Simulation summary

* diantimony tritelluride (Sb₂Te₃) [Pnma, orthorhombic], under biaxial strain of +3% in the (100) plane, other dimensions fixed: LDA (remark: doubtful) mean electron mass 0.22 electron masses
* SnSSe [P-3m1, trigonal]: PBE0@PBE theoretical smallest direct gap 2.529 eV
* ZnSnPAs [P3m1, trigonal]: LDA (remark: without LO-TO splitting) top optical phonon 326 cm⁻¹
* NbWMo₂S₈ [Pmm2, orthorhombic]: GGA-PBE theoretical band gap 0.00 eV
* ZrO2 [P42/nmc], +3.6% uniaxial strain along [110], other dimensions held: GGA-PBEsol energy relative to the unstrained cell 19.19 meV/atom, uniaxial stress, positive in tension 15.53 GPa
* HAlO₂ [Pmn2₁, orthorhombic]: r²SCAN volume 7.0 Å³ per atom [expt.: volume 7.05 Å³/atom (diffraction)]
* marcasite-type iron diselenide [Pnnm, orthorhombic], (010)-plane biaxial strain: +2%: GGA-PBE (remark: without LO-TO splitting) top optical phonon 294 cm⁻¹
* InAlTe₂ [R-3m, rhombohedral]: PET-MAD-S 1.6 (machine-learned potential) lowest optical phonon at the zone centre (negative if imaginary) 51.59 cm⁻¹